Compound	Space group	System	Method	Remark	Result	experiment
Mo2TaNbO8	Cmm2	-1.5% biaxial strain in the (001) plane	LDA	-	near-Fermi-level density of states (DOS, window half-width ≈ 0.4 eV) 0.387 states/eV per atom; strain energy per atom 4.151 meV/atom; avg. in-plane stress (+ = tension) -3.066 GPa	-
cubic Sc4C3N	Pm-3m	-	PBEsol	-	bulk elastic modulus 175 GPa	-
tetragonal NiCoW8Si2	P422	-3% (001) biaxial strain	PBEsol	-	unit-cell edge length a 5.729 Å; lattice constant c 4.960 Å; volumetric mass density 16.77 g/cm^3; average distance from each atom to its closest neighbor 2.468 Å; shortest Co nearest-neighbour distance 2.465 Å; maximum distance from Co to its first-shell neighbors 2.480 Å	-
rhombohedral AlCo2VO6	R3	-	PBE	doubtful	net spin moment 0.20 μ_B/atom	-
tetragonal RuFe	P4/nmm	+3% (001) biaxial strain	PBEsol	-	unit-cell edge length a 2.778 Å; lattice constant c 12.84 Å; volumetric mass density 10.52 g/cm^3; average distance from each atom to its closest neighbor 2.498 Å; shortest Fe nearest-neighbour distance 2.406 Å; maximum distance from Fe to its first-shell neighbors 2.972 Å	-
orthorhombic ZnHg2Pd	Pmm2	-	MACE-MPA-0 (machine-learned potential)	-	lowest ω_opt(Γ) (< 0 if imaginary) 36.33 cm-1	-
cubic Laves phase LaAl2	Fd-3m	-	PBE	-	near-Fermi-level density of states (DOS, window half-width ≈ 0.2 eV) 0.647 states/eV per atom; polycrystalline shear modulus in the Voigt-Reuss-Hill approximation 46.66 GPa; aggregate Young's modulus Y (VRH) 113.6 GPa; c11 138.2 GPa; c12 31.24 GPa; c44 42.59 GPa	C11 = 144 GPa
hexagonal Fe3Mn3Ge2	P-6m2	ε_[0001] = -4.5%, uniaxial	PBEsol	-	average strain perpendicular to the loading direction 1.533 %	-
tetragonal ordered InAs0.5P0.5	P-4m2	-	PBE	-	unit-cell edge length a 4.295 Å; lattice constant c 6.072 Å; volumetric mass density 4.973 g/cm^3; average distance from each atom to its closest neighbor 2.615 Å	-
tetragonal lead zirconate titanate 50/50	P4/mmm	-	PBE+U	-	harmonic mean of the directional hole effective masses 0.444 mₑ	-
trigonal FeBaNaF6	P-31c	-	PBE+U	-	maximum site-projected spin moment 4.430 μ_B	-
Rb2InScSe4	I-42m	-	PBEsol	-	c13 10.33 GPa; c33 70.83 GPa; c44 10.57 GPa	-
hexagonal Al5Lu	P6/mmm	-	PBE	-	mean atomic volume 18.8 Å^3/atom	-
VW3	Cmmm	+1.6% biaxial strain in the (010) plane	r2SCAN	-	lowest ω_opt(Γ) (< 0 if imaginary) 90.39 cm-1	-
orthorhombic CuAgCo	Imm2	-	EAM (force field)	without LO-TO splitting	ω_max(Γ) 225 cm-1	-
hexagonal MoZrS4	P-6m2	-	PBE+D3(BJ)	-	c44 8.39 GPa	-
tetragonal CaAg2NI	P4/mmm	-	PBE	without LO-TO splitting	ω_max(Γ) 376 cm-1	-
orthorhombic dicobalt carbide	Pnnm	+1.2% (001) biaxial strain	PET-OMAD-S (machine-learned potential)	-	mean atomic volume 8.9 Å^3/atom	unstrained Co2C (Pnnm): volume = 9.38 Å³/atom (diffraction)
orthorhombic ordered Sn0.2Si0.8C	Imm2	-4.5% (001) biaxial strain	PBE	-	maximum distance from Sn to its first-shell neighbors 2.125 Å; out-of-plane strain ε⊥ for the (001) orientation 3.062 %	-
cubic CuCoNb6	Pm-3	-	PBEsol	-	mean atomic volume 16.0 Å^3/atom	-
Bi2O2Se	I4/mmm	+4.5% uniaxial strain along [001]	PBEsol	-	mean atomic volume 18.8 Å^3/atom	unstrained Bi2O2Se (I4/mmm): volume = 18.49 Å³/atom (diffraction)
tetragonal CoBiS3	P4mm	ε_[001] = +2%, uniaxial	LDA	doubtful	strain energy per atom 0.636 meV/atom	-
tetragonal ZrNbSn2O6	P4/mmm	-	PBEsol	-	E_form -2.20 eV per atom	-
In3Al5N8	Pm	-	PBE	doubtful: it includes the strain energy of another functional's geometry	E_form -0.75 eV per atom	-
Zr2Fe2AsI	R3m	+1.2% shear strain between [1-100] and [0001]	PBE+U	-	computed minimum direct band gap 0.698 eV	-
monoclinic VNb2Ta2N5	C2/m	-	SevenNet-l3i5 (machine-learned potential)	-	mean atomic volume 10.5 Å^3/atom	-
orthorhombic Cd3SeTe2	Imm2	-	TPSS	-	E_form -0.47 eV per atom	-
rhombohedral Zn3Cd2S4Se	R3m	-	Stillinger-Weber (force field)	-	bulk elastic modulus 80 GPa	-
orthorhombic ordered W0.75Mo0.25Se2	Pmm2	ε_[100] = +1.6%, uniaxial	HSE06@PBE	-	computed band-gap energy 1.33 eV	-
monoclinic ordered Mg0.875Zn0.125O	P2/m	applied [100]–[010] shear of +2.4%	PBEsol	-	computed band-gap energy 3.72 eV	-
orthorhombic GeZrO4	Cmmm	-	r2SCAN	-	mean atomic volume 11.1 Å^3/atom	GeZrO4 (I41/a): volume = 10.41 Å³/atom (diffraction)
defect chalcopyrite zinc selenogallate	-	-	r2SCAN	-	computed minimum direct band gap 2.045 eV	band gap = 2.47 eV (powder, 295 K, diffuse reflectance)